{"compound": "trigonal CMo₂N₂Nb", "space_group": "P3m1", "system": "+1.5% [0001]/[11-20] shear strain", "method": "DFT-PBE", "calculated energy band gap [eV]": 0.00}
{"compound": "orthorhombic Cu₅Ir₅NaY", "space_group": "Cmm2", "system": "with the lattice vectors of NaYIr₅Au₅", "method": "DFT-r2SCAN", "calculated energy band gap [eV]": 0.00}
{"compound": "tetragonal ErGdO₈V₂", "space_group": "I-4m2", "method": "DFT-HSE06", "calculated energy band gap [eV]": 0.00}
{"compound": "cubic Si₇Sn", "space_group": "P-43m", "system": "uniaxially strained by +0.5% along [110]", "method": "HSE06@PBE", "calculated energy band gap [eV]": 0.71}
{"compound": "tetragonal AlInP₂", "space_group": "P-4m2", "method": "GW (G₀W₀@PBE)", "calculated energy band gap [eV]": 2.21, "measured": "In0.5Al0.5P (zincblende random alloy, F-43m): smallest direct gap 2.6 eV (film, low-temperature optical absorption)"}
{"compound": "trigonal AlAuO₂", "space_group": "P3m1", "method": "MS2", "calculated energy band gap [eV]": 0.00}
{"compound": "tetragonal CdCuO₄Pb₂", "space_group": "P4/mmm", "system": "pressure: 1.5 GPa", "method": "DFT-PBE", "calculated energy band gap [eV]": 0.00}
{"compound": "tetragonal O₅Sb₂", "space_group": "I4/mmm", "method": "RPBE", "calculated energy band gap [eV]": 0.00, "measured": "O5Sb2 (phase not stated): band gap 3.0 eV (anodic passive film on the metal)"}